First-principles data

## Ca₃ScAu₄ (space group P4/mmm), biaxially strained by -1.5% in the (001) plane
r2SCAN-L results
density of states within about 0.2 eV of the Fermi energy: 0.725 states/eV per atom

## Al₂Ti₂O₇ (space group C2/c), ε_[001] = +2.25%, uniaxial
PBEsol results
remark: doubtful
conduction-band effective mass: 4.37 m_0

## BeMg₄Se₅ (space group I4̄)
HSE06 results
heat of formation: -1.30 eV per atom

## TaMo₂ (space group Fd3̄m), at the lattice parameters of TaV₂
PBEsol results
νH: 0.421
longitudinal wave velocity of the polycrystalline aggregate: 5.950 km s⁻¹
aggregate shear-wave velocity VS: 2.197 km s⁻¹
ΘD (elastic): 303.7 K

## SrPtF6 (space group Fm-3m), +4.5% biaxial strain in the (001) plane
LDA results
mean atomic volume: 20.9 A^3/atom

## ordered Sr₀.₂₅Ca₀.₇₅Po (space group Pm3̄m)
HSE06 results
incompressibility: 34 GPa

## BaSiF₆ (space group R3̄)
HSE06 results
photon energy at which the absorption coefficient reaches 10 μm⁻¹: 10.89 eV
reflectance R at λ = 589 nm: 2.547 %
optical constant n at 589 nm: 1.380
k at 589 nm: 0.000
optical constant n at 193 nm: 1.429
k at 193 nm: 0.000

## LaFeO3 (space group Imma)
r2SCAN results
mean atomic volume: 12.2 A^3/atom
experimental value: LaFeO3 (Pnma): volume = 12.11 Å³/atom (diffraction)